First-principles data

* chalcopyrite copper gallium selenide: r²SCAN+rVV10 volume 21.5 Å³/atom [observed: volume = 21.76 Å³/atom (293 K, diffraction)]
* U2TiO6 (C2/c, No. 15): r²SCAN volume 12.6 Å³/atom
* Ta10V2O7 (Amm2, No. 38): PBE volume 13.4 Å³/atom
* K2NiF4-type SrLaCoO4 (I4mm, No. 107): r²SCAN volume 12.9 Å³/atom
* V2MoO8 (P2_1/m, No. 11): r²SCAN+rVV10 volume 12.9 Å³/atom [observed: V2MoO8 (Cmm2): volume = 13.18 Å³/atom (diffraction)]
* CsSCN (Pnma): r²SCAN+rVV10 volume 25.4 Å³/atom [observed: volume = 26.31 Å³/atom (diffraction)]
* lithium bismuthide (P3m1, No. 156): r²SCAN volume 19.9 Å³/atom
* V2Pt (I4/mmm, No. 139): r²SCAN volume 14.1 Å³/atom
* Ca2MnCrO6 (C2/m, No. 12): r²SCAN+U volume 10.4 Å³/atom
* Na2Zn3Te4 (Ibam): r²SCAN+rVV10 volume 28.6 Å³/atom
* UNi4B (P6/mmm, No. 191): r²SCAN volume 12.2 Å³/atom
* Ac2TeI4 (C2/m): r²SCAN volume 41.7 Å³/atom
* ruthenium monophosphide (Pnma, No. 62): r²SCAN volume 13.5 Å³/atom
* TlAgCd2Se4 (Cm, No. 8): r²SCAN+rVV10 volume 28.5 Å³/atom
* Y2MnCo3 (P6_3/mmc, No. 194): r²SCAN volume 16.4 Å³/atom
* YMn6GaGe5 (P-6m2, No. 187): r²SCAN volume 15.3 Å³/atom
* bismuthyl bromide (R-3m, No. 166), spin-restricted: PBE volume 25.9 Å³/atom [observed: BiOBr (P4/nmm): volume = 20.64 Å³/atom (diffraction)]
* chromium tetraboride (Immm, No. 71): r²SCAN volume 7.4 Å³/atom [observed: volume = 7.45 Å³/atom (diffraction)]
* KFeP (P4/nmm, No. 129): r²SCAN volume 27.0 Å³/atom
* GdYbLuO4 (Cmc2_1, No. 36): r²SCAN volume 13.8 Å³/atom
* YMo(BO3)2 (R-3, No. 148): r²SCAN+U volume 11.0 Å³/atom
* TiNbGaC (R-3m, No. 166): r²SCAN volume 14.0 Å³/atom
* ordered Ga0.5Al0.5GeTe (P2_1/m, No. 11): r²SCAN volume 28.9 Å³/atom
* LiTiF4 (I4_1md, No. 109): r²SCAN+U volume 11.3 Å³/atom
* Heusler Pd2MnGe (Fm-3m): PBE volume 15.1 Å³/atom
* ordered LaI2.25Br0.75 (Pm, No. 6): r²SCAN+rVV10 volume 37.1 Å³/atom
* plumbic chloride (I-43m, No. 217): PBE volume 54.0 Å³/atom [observed: PbCl4 (C2/c): volume = 30.40 Å³/atom (150 K, diffraction)]
* K3GdF6 (P-3m1, No. 164): r²SCAN+rVV10 volume 17.1 Å³/atom
* Sr2CuRuO6 (R-3, No. 148): r²SCAN volume 11.9 Å³/atom
* Cr2TaO6 (P21): r²SCAN+U+rVV10 volume 10.3 Å³/atom
* Ba4La2Ni3O10 (Fmmm, No. 69): r²SCAN+U volume 16.1 Å³/atom
* TlGaO2 (I-42d, No. 122): r²SCAN volume 16.0 Å³/atom